DFT results

| Compound | Space group | System | Method | Remark | Result | expt. |
|---|---|---|---|---|---|---|
| Al2WO6 | P-31m | - | r2SCAN | - | ion-clamped dielectric constant 4.84; lowest zone-center optical phonon frequency 263 cm^-1; maximum zone-center phonon frequency with LO-TO splitting 879 cm^-1 | - |
| hexagonal KLiSO₄ (lithium potassium sulfate) | P6₃, No. 173 | - | r2SCAN | - | crystallographic density Dx 2.40 g/cc; E_compound − E_competing phases -7 meV/atom; E_coh per atom 4.44 eV/atom | density = 2.393 g/cm³ |
| trigonal NaLiHg₂As₂ | P3̄m1, No. 164 | - | r2SCAN | - | atomic volume 22.7 Å3/atom | - |
| Ca2Pt2Cd | Immm | - | r²SCAN+rVV10, for the best-conducting or the mean polarisation | above a zero of ε1 at 7.35 eV that is too damped to count | lowest plasmon energy for the electric field along the most conductive direction or averaged over directions 10.36 eV | - |
| FeTiTe | F-43m | compare: mixture | RPBE against the same mixture | - | E_RPBE(compound) − E_RPBE(competing-phase mixture) 37 meV/atom | - |
| orthorhombic Ta₂Be₂Si | Cmcm, No. 63 | - | r²SCAN+rVV10 | - | calculated energy gap 0.00 eV | - |
| KNa2B3O6 | C2 | - | r2SCAN | - | ion-clamped dielectric constant 2.36; frequency of the lowest-lying optical mode -49 cm^-1; maximum zone-center phonon frequency with LO-TO splitting 1577 cm^-1 | - |
| hexagonal ZrCo₃B₂ | P6/mmm, No. 191 | - | r2SCAN | - | formation energy per atom -0.47 eV/atom | - |
| orthorhombic Cu₂ZnSiTe₄ | Pmm2, No. 25 | - | r²SCAN+rVV10 | - | formation energy per atom -0.17 eV/atom | - |
| tetragonal Li₄RuH₅ | I4/m, No. 87 | - | r2SCAN | - | crystallographic density Dx 2.80 g/cc; E_compound − E_competing phases 20 meV/atom; E_coh per atom 2.87 eV/atom; total DOS at the Fermi energy 0.10 per eV per atom | - |
| orthorhombic AgHgSI | Pna2₁, No. 33 | - | r²SCAN+rVV10, averaged at 300 K | - | average hole effective mass 1.98 m₀ | - |
| tetragonal Ti₅Te₄ | I4/m, No. 87 | - | r²SCAN+rVV10 | - | crystallographic density Dx 6.34 g/cc; E_coh per atom 4.64 eV/atom; total DOS at the Fermi energy 0.495 per eV per atom | - |
| ThFe2P2 | I4/mmm | - | r2SCAN | - | largest local moment 0.90 Bohr magnetons; μ_0M_s 0.00 T; magnitude of the spin polarization at the Fermi level 0.0 %; energy of the lowest non-ferromagnetic order relative to the ferromagnetic state -154 meV per magnetic atom | - |
| orthorhombic CaAu | Pnma, No. 62 | - | r2SCAN | - | formation energy per atom -0.85 eV/atom | - |
| trigonal CsPbBiSe₃ | P3m1, No. 156 | NM calculation | r²SCAN+rVV10 | - | calculated smallest direct gap 1.08 eV | - |
| rhombohedral YInSe₂ | R3̄m, No. 166 | - | rev-vdW-DF2 | - | crystallographic density Dx 5.33 g/cc; E_compound − E_competing phases -5 meV/atom | - |
| cubic CaPd₄In₃ | Im3̄m, No. 229 | - | PBE | - | atomic volume 18.8 Å3/atom | - |
| Sr2Ge2TeO9 | I222 | - | r²SCAN, for one domain at 0 K | - | magnitude of the longitudinal piezoelectric coefficient d33 along c 0.0 pC/N | - |
| CsBaSb | P-6m2 | - | r²SCAN+rVV10 | - | net magnetic moment μ 0.00 μ_B/atom | - |
| orthorhombic ZnSb₂O₃Cl₂ | Pnma, No. 62 | - | r²SCAN+rVV10 | without LO-TO splitting | highest Γ-point phonon frequency 802 cm^-1 | - |
| rhombohedral Ba₂HgBr₆ | R3̄, No. 148 | - | HSE06 | - | calculated energy gap 3.14 eV | - |
| cubic MgPdAs | F4̄3m, No. 216 | - | PBEsol | - | atomic volume 18.2 Å3/atom | - |
| monoclinic Na₂Ti₂O₅ (sodium dititanate) | C2/m, No. 12 | - | a symmetry test for polarity (on r²SCAN's structure) | - | intrinsic ferroelectric switching field Esw 0.0 MV/cm | - |
| low-cristobalite gallium phosphate | - | - | r2SCAN | without LO-TO splitting | highest Γ-point phonon frequency 1181 cm^-1 | - |
| monoclinic Tm₂Cd₅Zn₂ | C2/m, No. 12 | - | a learned potential, quasi-harmonic to first order, on a structure that the potential relaxed and DFT didn't | - | average linear thermal expansion coefficient at 300 K (machine-learning potential) 19.7 ppm/K; Grüneisen γ (300 K, ML potential) 2.05; thermal pressure coefficient αK_T at 300 K (MLIP) 4.02 MPa/K | - |
| rhombohedral PbBr₃ | R3̄, No. 148 | - | r2SCAN | - | crystallographic density Dx 5.38 g/cc; E_compound − E_competing phases 112 meV/atom; E_coh per atom 2.39 eV/atom | - |
| K2LiGaF6 | Fm-3m | - | r2SCAN | - | ion-clamped dielectric constant 2.10; lowest zone-center optical phonon frequency 104 cm^-1; maximum zone-center phonon frequency with LO-TO splitting 542 cm^-1; average frequency of the IR-active modes 197 cm^-1 | - |
| NO2ClF2 | P-1 | - | r²SCAN+D4 | - | atomic volume 16.2 Å3/atom | - |
| cubic LiSr₄B₃N₆ | Im3̄m, No. 229 | - | r²SCAN with independent particles and HSE06's gap, at long wavelengths | - | Δn(ω→0) in the IPA 0.000; static refractive index in the independent-particle approximation 1.98 | - |
| massicot (lead(II) oxide) | - | - | r2SCAN | - | atomic volume 20.5 Å3/atom | volume = 19.08 Å³/atom (diffraction) |
| thiospinel CuIr₂S₄ | Fd3̄m, No. 227 | - | r2SCAN | - | phonon-limited resistivity at 300 K along the most conductive direction (r2SCAN) 144.42 μΩ cm; resistivity anisotropy ρ_max/ρ_min (r2SCAN) 1; phonon-limited resistivity at 77 K from the Ziman formula (r2SCAN) 23.46 μΩ cm; phonon-limited temperature coefficient of resistivity α (300 K) 0.371 % per K; Drude relaxation time at 300 K (r2SCAN) 6.6 fs; intraband plasma energy at the r2SCAN level 2.27 eV | - |
| monoclinic Na₃Lu₂(PO₄)₃ | C2/c, No. 15 | - | r2SCAN | - | ion-clamped dielectric constant 2.58; lowest zone-center optical phonon frequency 44 cm^-1; maximum zone-center phonon frequency with LO-TO splitting 1188 cm^-1 | - |